Computed values

With rigid-ion Morse (force field), we obtain for a freestanding sheet of NiO (remark: doubtful) a mean 2D Young's modulus of 114.7 N/m.

Calculations on hexagonal HgGaS2 (P-6m2, #187) with PET-OMAD-S+D3(BJ) (machine-learned potential) yield an average volume per atom of 23.5 Å3/atom.

With GGA-PBEsol, we obtain for monoclinic Ga2AlP3 (Cm, #8) a mass per unit volume of 3.549 g/cm^3, an avg. NN distance rNN of 2.356 angstrom, an a of 19.96 angstrom, a unit cell dimension b of 3.843 angstrom, a c lattice constant of 6.328 angstrom and an angle β between the conventional lattice vectors a and c of 90.01 °.

Calculations on rhombohedral GaScAl2O6 (R3, #146) (+2% isotropic strain within the (0001) plane) with GGA-PBEsol yield an ε⊥ (normal to the (0001) plane) of -1.367 %.

With WC, we obtain for RuLiGa2 (Fm-3m) an average volume per atom of 13.5 Å3/atom. In experiments on RuLiGa2 (Fm-3m), the volume is 14.03 Å³/atom (diffraction).

With rev-vdW-DF2, we obtain for Ge2BiSbTe5 (R3m) (-1.5% biaxial strain in the (0001) plane) an energy relative to the unstrained structure of 3.661 meV/atom and an average in-plane normal stress (+ tensile, − compressive) of -1.196 GPa.

Calculations on NiAs-type CrTe (P63/mmc, #194) with GGA-PBE yield an a of 4.128 angstrom, a c lattice constant of 6.280 angstrom, a mass per unit volume of 6.437 g/cm^3 and an avg. NN distance rNN of 2.854 angstrom. In experiments on it, a = 3.997, c = 6.222 Å (NiAs-type hexagonal).

Calculations on cubic Mn2SiO4 (Fd-3m, #227) with GGA-PBEsol (remark: not the ground state) yield an E_f of -1.91 eV/atom. In experiments on Mn2SiO4 (Pnma), the formation enthalpy is -1730.5 kJ/mol (298 K).